Computed values

Compound & Space group & Functional & Remark & Result & measured \\
\hline
TaVO4 & I41md & r²SCAN+U & - & highest magnetic moment on any atom 1.54 μ_B; volume magnetization μ$_{0M}$ 0.35 T; E(lowest non-FM order) − E(FM) 6 meV per magnetic atom & - \\
V$_{3}$Ni & Pm-3n & r2SCAN & - & highest magnetic moment on any atom 0.37 μ_B; volume magnetization μ$_{0M}$ 0.00 T; magnitude of the spin polarization at the Fermi level 0.0 %; E(lowest non-FM order) − E(FM) -5 meV per magnetic atom & - \\
Na$_{3}$V$_{3}$O$_{8}$ & P-3m1 & r²SCAN+U & - & highest magnetic moment on any atom 1.44 μ_B; volume magnetization μ$_{0M}$ 0.00 T; E(lowest non-FM order) − E(FM) -8 meV per magnetic atom & - \\
Ag$_{7}$V$_{2}$O$_{2}$Cl$_{9}$ & Immm & r²SCAN+U+rVV10 & - & highest magnetic moment on any atom 1.60 μ_B; volume magnetization μ$_{0M}$ 0.00 T; magnitude of the spin polarization at the Fermi level 0.0 %; E(lowest non-FM order) − E(FM) -7.1 meV per magnetic atom & - \\
MnFe3Se4 & I-42m & r²SCAN+rVV10 & - & highest magnetic moment on any atom 4.15 μ_B; volume magnetization μ$_{0M}$ 0.06 T; E(lowest non-FM order) − E(FM) -264.6 meV per magnetic atom & - \\
Cs$_{2}$Ni$_{2}$As$_{2}$O$_{3}$(AsO$_{4}$)$_{2}$ & P1 & HSE06 & - & highest magnetic moment on any atom 1.73 μ_B; volume magnetization μ$_{0M}$ 0.00 T; E(lowest non-FM order) − E(FM) -4 meV per magnetic atom & - \\
Rh2MnGe & I4/mmm & r2SCAN & - & highest magnetic moment on any atom 3.90 μ_B; volume magnetization μ$_{0M}$ 1.05 T; magnitude of the spin polarization at the Fermi level 71 % & Rh2MnGe (L21, Fm-3m): saturation moment per atom 1.07 μB (spontaneous magnetisation at 4.2 or 5 K) \\
Eu3Ga5 & Cmcm & PBE & - & highest magnetic moment on any atom 6.77 μ_B; volume magnetization μ$_{0M}$ 1.28 T; magnitude of the spin polarization at the Fermi level 59 %; E(lowest non-FM order) − E(FM) 0.0 meV per magnetic atom & - \\
Ni2FeS4 & Fd-3m & r2SCAN & - & highest magnetic moment on any atom 3.18 μ_B; volume magnetization μ$_{0M}$ 0.19 T; magnitude of the spin polarization at the Fermi level 58 % & - \\
Co7Pd & P4/mmm & r2SCAN & - & highest magnetic moment on any atom 2.09 μ_B; volume magnetization μ$_{0M}$ 1.76 T; magnitude of the spin polarization at the Fermi level 73 %; E(lowest non-FM order) − E(FM) 10 meV per magnetic atom & - \\
chromium germanium telluride & R-3 & r²SCAN+rVV10 & - & highest magnetic moment on any atom 3.20 μ_B; volume magnetization μ$_{0M}$ 0.25 T; E(lowest non-FM order) − E(FM) 1.8 meV per magnetic atom & ordered moment 3 μB (layered van der Waals crystal, ferromagnetic, single crystal, for Cr, 10 K, magnetization), saturation moment per atom 0.6 μB (layered van der Waals honeycomb, single crystal, 2 K, isothermal magnetization) \\
Y2MnCoC2 & P42/mnm & r2SCAN & - & highest magnetic moment on any atom 2.82 μ_B; volume magnetization μ$_{0M}$ 0.00 T; magnitude of the spin polarization at the Fermi level 0.0 %; E(lowest non-FM order) − E(FM) -190 meV per magnetic atom & - \\
LiCoPO4 & P21 & r²SCAN+U & the magnetic order is undecided & highest magnetic moment on any atom 2.52 μ_B; volume magnetization μ$_{0M}$ 0.41 T; E(lowest non-FM order) − E(FM) 0.0 meV per magnetic atom & LiCoPO4 (olivine, Pnma): ordered moment 3.35 μB (for Co); LiCoPO4 (olivine, orthorhombic, Pnma): saturation moment per atom 0.5143 μB (along b, pulsed-field magnetization) \\
cubic cobalt diselenide & - & r2SCAN & - & highest magnetic moment on any atom 1.11 μ_B; volume magnetization μ$_{0M}$ 0.23 T; magnitude of the spin polarization at the Fermi level 99 %; E(lowest non-FM order) − E(FM) 93 meV per magnetic atom & - \\
Co$_{2}$ZnGe & Fm-3m & PBE & - & highest magnetic moment on any atom 0.45 μ_B; volume magnetization μ$_{0M}$ 0.00 T; magnitude of the spin polarization at the Fermi level 0.0 %; E(lowest non-FM order) − E(FM) -10 meV per magnetic atom & - \\
GdNiBi & F-43m & r2SCAN & - & highest magnetic moment on any atom 7.06 μ_B; volume magnetization μ$_{0M}$ 0.00 T; E(lowest non-FM order) − E(FM) -5 meV per magnetic atom & - \\